N12 predicts that Co6Ni2AgAl6 (Fmmm) has a net moment of 0.43 μB/atom.
DFT-r2SCAN predicts that BN (boron nitride) (F$\bar{4}$3m, cubic) has a calculated smallest direct gap of 9.533 eV. In the lab, BN (hexagonal (layered), P63/mmc) shows a smallest direct gap of 6.42 eV (film, 300 K, photocurrent excitation spectroscopy).
DFT (LDA) gives CoOsBa$_{2}$O$_{6}$ (Fm$\bar{3}$m, cubic) (remark: not the ground state) a net moment of 0.39 μB/atom.
SevenNet-l3i5 (machine-learned potential) predicts that YIr2P2 (P4/nmm) has a volume of 16.3 Å³/atom.
OFR2 predicts that Cs5CuO2Te (P4/mmm) has a volume of 36.4 Å³/atom.
SOGGA gives In4AlP2Sb3 (Imm2) a volume of 29.2 Å³/atom.
DFT-PBEsol predicts that Al$_{5}$GaAs$_{6}$ (Pmm2, orthorhombic) (ε$_{biax}$ = +2.4% in the (001) plane) (remark: doubtful) has a mean electronic relative permittivity of 10.49 and a long-wavelength refractive index (mean over directions) of 3.239.
DFT (LDA) gives Fe$_{2}$USi$_{2}$ (I4/mmm, tetragonal) ((001) biaxial strain, ε$_{∥}$ = +2.25%, ε$_{⊥}$ = 0) a density of states within about 0.2 eV of the Fermi level of 0.888 states/eV per atom and a largest spin moment on one atom of 0.000 μB.
DFT (LDA) gives C$_{6}$H$_{9}$N$_{3}$S$_{2}$ (P2$_{1}$, monoclinic) (ε$_{biax}$ = +1.5% in the (001) plane) a mean electron mass of 1.99 m_e.
M08-HX gives C$_{6}$H$_{12}$Se$_{2}$ (P$\bar{1}$, triclinic) (external pressure of 2 GPa) a calculated band gap of 4.99 eV.
DFT-PBEsol predicts that GaIn$_{5}$Sb$_{6}$ (C222, orthorhombic) has a volume of 33.6 Å³/atom.
rSCAN predicts that cooperite (platinum(II) sulfide) (ε$_{biax}$ = +1.5% in the (001) plane) (remark: doubtful) has a hole mass (harmonic mean over directions) of 0.483 m_e.
r2SCAN+SOC predicts that VAl2 (I4/mmm) (remark: not the ground state) has a density of states within about 0.2 eV of the Fermi level of 0.699 states/eV per atom, a largest spin moment on one atom of 0.821 μB and a largest orbital moment on one atom, in size of 0.006 μB.
rev-vdW-DF2 predicts that C6H8O4 (P1) (at 4 GPa) (remark: doubtful) has a hole mass (harmonic mean over directions) of 4.389 m_e.
DD-r2SCANH predicts that Zr3TiO8 (P-43m) (+1.2% biaxial strain in the (001) plane) has a calculated smallest direct gap of 5.528 eV.
DFT (LDA) gives FeCuGa2 (P4/mmm) (+1.2% uniaxial strain along [001]) (remark: doubtful: it relaxed to a cell whose proportions differ from the given one's by over 8%) a volume of 12.0 Å³/atom.
DFT-PBEsol gives Ni$_{3}$SrO$_{4}$ (Cmmm, orthorhombic) a lowest optical phonon at the zone centre (negative if imaginary) of 23.23 cm⁻¹.
DFT-PBEsol gives NiFeSe$_{2}$ (Pnnm, orthorhombic) a density of states within about 0.2 eV of the Fermi level of 0.764 states/eV per atom, a spin polarisation near the Fermi level of -26.48 % and a largest spin moment on one atom of 1.888 μB.
DFT-PBEsol gives LiHfPtGa (F-43m) a bulk modulus of 150 GPa.
DFT-r2SCAN predicts that GaHg$_{2}$CuSe$_{3}$S (Cm, monoclinic) (Cm chemical order, 67% hetero-pairs) has a volume of 24.6 Å³/atom.
DFT-HSE06 gives Al$_{4}$InN$_{2}$P$_{3}$ (R3m, rhombohedral) (ε$_{biax}$ = +1% in the (0001) plane) a calculated band gap of 0.68 eV.
TPSS gives SnGeSTe (Pm, monoclinic) (+3% uniaxial strain parallel to [010]) a mean electron mass of 0.24 m_e.
PBEsol+U+SOC gives VYO$_{3}$ (Pm$\bar{3}$m, cubic) (remark: doubtful) a net moment of 0.09 μB/atom.
revTPSS gives Cs2LiCrH6 (P-3m1) (spins ferromagnetic) a net moment of 0.30 μB/atom.